{"compound": "MnNbC2", "space_group": "P6_3/mmc, hexagonal", "method": "MACE-MPA-0 (machine-learned potential)", "shear modulus (Hill average) [GPa]": 114.4, "Young's modulus (Hill average) [GPa]": 304.1, "elastic constant C11 [GPa]": 422.1, "elastic constant C12 [GPa]": 210.9, "elastic constant C13 [GPa]": 209.2, "elastic constant C33 [GPa]": 590.0}
{"compound": "MgAl7", "space_group": "P-6m2, hexagonal", "method": "MACE-MPA-0 (machine-learned potential)", "shear modulus (Hill average) [GPa]": 16.74, "Young's modulus (Hill average) [GPa]": 46.53, "highest zone-centre vibration of the computed cell [cm⁻¹]": 287.9, "energy of mixing from Mg and Al in the P63/mmc structure [meV/atom]": 11.40, "Poisson's ratio (Hill average)": 0.390, "longitudinal speed of sound in a polycrystal [km/s]": 6.005}
{"compound": "ScAl3O6", "space_group": "R3", "method": "GGA-PBEsol", "shear modulus (Hill average) [GPa]": 120.0, "Young's modulus (Hill average) [GPa]": 304.4, "elastic constant C11 [GPa]": 411.6, "elastic constant C12 [GPa]": 172.0, "elastic constant C13 [GPa]": 115.9, "elastic constant C33 [GPa]": 355.3}
{"compound": "CoCuGeSi", "space_group": "Pmn2_1, orthorhombic", "method": "SevenNet-0 (machine-learned potential)", "shear modulus (Hill average) [GPa]": 34.66, "Young's modulus (Hill average) [GPa]": 96.39}
{"compound": "Zn6Te4SSe", "space_group": "P-4m2, tetragonal", "method": "Stillinger-Weber (force field)", "shear modulus (Hill average) [GPa]": 28.20, "Young's modulus (Hill average) [GPa]": 74.76, "elastic constant C11 [GPa]": 120.8, "elastic constant C12 [GPa]": 46.86, "elastic constant C13 [GPa]": 54.85, "elastic constant C33 [GPa]": 91.76}
{"compound": "Si3Ge", "space_group": "P-4m2", "method": "PET-OMat-S (machine-learned potential)", "shear modulus (Hill average) [GPa]": 57.39, "Young's modulus (Hill average) [GPa]": 138.9, "energy of mixing from Si and Ge in the Fd-3m structure [meV/atom]": 15.21, "Poisson's ratio (Hill average)": 0.210, "longitudinal speed of sound in a polycrystal [km/s]": 7.125, "transverse speed of sound in a polycrystal [km/s]": 4.315}
{"compound": "In2SeS", "space_group": "P-3m1", "method": "PET-OMat-S+D3(BJ) (machine-learned potential)", "shear modulus (Hill average) [GPa]": 16.43, "Young's modulus (Hill average) [GPa]": 42.03, "elastic constant C11 [GPa]": 71.39, "elastic constant C12 [GPa]": 28.17, "elastic constant C13 [GPa]": 15.87, "elastic constant C33 [GPa]": 39.60}
{"compound": "AgCuNiSn", "space_group": "F-43m", "method": "PET-OMat-S (machine-learned potential)", "shear modulus (Hill average) [GPa]": 29.58, "Young's modulus (Hill average) [GPa]": 81.65, "elastic constant C11 [GPa]": 126.8, "elastic constant C12 [GPa]": 107.0, "elastic constant C44 [GPa]": 59.07}
{"compound": "InGaSe2", "space_group": "P6_3mc, hexagonal", "method": "SevenNet-l3i5+D3(BJ) (machine-learned potential)", "shear modulus (Hill average) [GPa]": 12.21, "Young's modulus (Hill average) [GPa]": 32.41, "elastic constant C11 [GPa]": 66.91, "elastic constant C12 [GPa]": 34.59, "elastic constant C13 [GPa]": 12.96, "elastic constant C33 [GPa]": 41.97}
{"compound": "monteponite (CdO)", "method": "GGA-PBE", "shear modulus (Hill average) [GPa]": 44.83, "Young's modulus (Hill average) [GPa]": 120.3, "elastic constant C11 [GPa]": 183.6, "elastic constant C12 [GPa]": 97.85, "elastic constant C44 [GPa]": 46.21, "Poisson's ratio (Hill average)": 0.341}
{"compound": "Y2LuScO6", "space_group": "R3", "method": "GGA-PBE", "shear modulus (Hill average) [GPa]": 69.99, "Young's modulus (Hill average) [GPa]": 181.2, "highest zone-centre vibration of the computed cell [cm⁻¹]": 602.6, "energy of mixing from YLuO3 and YScO3 in the R3c structure [meV/atom]": 5.423, "Poisson's ratio (Hill average)": 0.295, "longitudinal speed of sound in a polycrystal [km/s]": 6.325}
{"compound": "AlIn2Ga3N6", "space_group": "Cm, monoclinic", "method": "GFN1-xTB (tight binding)", "shear modulus (Hill average) [GPa]": 40.81, "Young's modulus (Hill average) [GPa]": 106.4, "highest zone-centre vibration of the computed cell [cm⁻¹]": 496.2, "energy of mixing from AlIn5N6 and AlGa5N6 in the P31m structure [meV/atom]": -42.50, "Poisson's ratio (Hill average)": 0.303, "Vickers hardness (empirical estimate) [GPa]": 6.163}
{"compound": "Co4AlFe3", "space_group": "Im-3m, cubic", "method": "PET-OMat-S (machine-learned potential)", "shear modulus (Hill average) [GPa]": 88.38, "Young's modulus (Hill average) [GPa]": 227.2, "energy of mixing from CoFe and CoAl in the Pm-3m structure [meV/atom]": 7.360}
{"compound": "CsKRb2I2Br2", "space_group": "I-4m2, tetragonal", "method": "PET-OMat-S+D3(BJ) (machine-learned potential)", "shear modulus (Hill average) [GPa]": 5.51, "Young's modulus (Hill average) [GPa]": 14.35, "highest zone-centre vibration of the computed cell [cm⁻¹]": 124.3, "energy of mixing from CsRb3I2Br2 and CsK3I2Br2 in the I4/mmm structure [meV/atom]": 3.258, "Poisson's ratio (Hill average)": 0.304, "longitudinal speed of sound in a polycrystal [km/s]": 2.405}
{"compound": "HfTiC", "space_group": "Cmmm, orthorhombic", "method": "MACE-MPA-0 (machine-learned potential)", "shear modulus (Hill average) [GPa]": 93.81, "Young's modulus (Hill average) [GPa]": 240.2}
{"compound": "MgZn4S3Se2", "space_group": "R3m", "method": "PET-OMat-S+D3(BJ) (machine-learned potential)", "shear modulus (Hill average) [GPa]": 26.48, "Young's modulus (Hill average) [GPa]": 70.07, "elastic constant C11 [GPa]": 104.4, "elastic constant C12 [GPa]": 51.49, "elastic constant C13 [GPa]": 40.81, "elastic constant C33 [GPa]": 119.8}
{"compound": "WP2", "space_group": "P-6m2, hexagonal", "expt.": "WP2 (orthorhombic Cmc2_1, Cmc21): Debye temperature = 564 K (single crystal, calorimetric, heat capacity)", "method": "PET-OMat-S (machine-learned potential)", "shear modulus (Hill average) [GPa]": 63.76, "Young's modulus (Hill average) [GPa]": 161.2, "Poisson's ratio (Hill average)": 0.264, "longitudinal speed of sound in a polycrystal [km/s]": 4.956, "transverse speed of sound in a polycrystal [km/s]": 2.807, "elastic Debye temperature [K]": 362.8}
{"compound": "InGaPAs", "space_group": "P3m1, trigonal", "method": "PET-OMat-S (machine-learned potential)", "shear modulus (Hill average) [GPa]": 31.35, "Young's modulus (Hill average) [GPa]": 79.56, "elastic constant C11 [GPa]": 99.31, "elastic constant C12 [GPa]": 40.31, "elastic constant C13 [GPa]": 27.34, "elastic constant C33 [GPa]": 128.3}
{"compound": "Mg4SnSi3N8", "space_group": "R3m, rhombohedral", "method": "PET-OMAD-S (machine-learned potential)", "shear modulus (Hill average) [GPa]": 69.06, "Young's modulus (Hill average) [GPa]": 178.5, "elastic constant C11 [GPa]": 260.8, "elastic constant C12 [GPa]": 95.38, "elastic constant C13 [GPa]": 70.05, "elastic constant C33 [GPa]": 295.8}
{"compound": "In2GaAlSb4", "space_group": "Cm, monoclinic", "method": "GGA-PBE", "shear modulus (Hill average) [GPa]": 23.07, "Young's modulus (Hill average) [GPa]": 58.33, "highest zone-centre vibration of the computed cell [cm⁻¹]": 290.4, "energy of mixing from Ga3AlSb4 and In3AlSb4 in the Cm structure [meV/atom]": 3.352, "Poisson's ratio (Hill average)": 0.264, "Vickers hardness (empirical estimate) [GPa]": 3.484}
{"compound": "In2AlGaO6", "space_group": "R3", "method": "GGA-PBE", "shear modulus (Hill average) [GPa]": 76.18, "Young's modulus (Hill average) [GPa]": 200.0, "highest zone-centre vibration of the computed cell [cm⁻¹]": 625.3, "energy of mixing from InGaO3 and InAlO3 in the R32 structure [meV/atom]": -1.134, "Poisson's ratio (Hill average)": 0.313, "longitudinal speed of sound in a polycrystal [km/s]": 6.696}
{"compound": "Lu2InSbO6", "space_group": "R3, rhombohedral", "method": "MACE-MPA-0+D3(BJ) (machine-learned potential)", "shear modulus (Hill average) [GPa]": 35.43, "Young's modulus (Hill average) [GPa]": 96.68, "highest zone-centre vibration of the computed cell [cm⁻¹]": 610.2, "Poisson's ratio (Hill average)": 0.364, "longitudinal speed of sound in a polycrystal [km/s]": 4.472, "transverse speed of sound in a polycrystal [km/s]": 2.065}
{"compound": "Hf2ZrS2Se4", "space_group": "P3m1, trigonal", "method": "PET-OMat-S+D3(BJ) (machine-learned potential)", "shear modulus (Hill average) [GPa]": 28.00, "Young's modulus (Hill average) [GPa]": 68.36, "elastic constant C11 [GPa]": 124.5, "elastic constant C12 [GPa]": 29.25, "elastic constant C13 [GPa]": 12.39, "elastic constant C33 [GPa]": 50.57}
{"compound": "Zr3TaSi2Ge2", "space_group": "Fmmm, orthorhombic", "method": "PET-OMAD-S (machine-learned potential)", "shear modulus (Hill average) [GPa]": 39.37, "Young's modulus (Hill average) [GPa]": 107.5, "highest zone-centre vibration of the computed cell [cm⁻¹]": 350.7}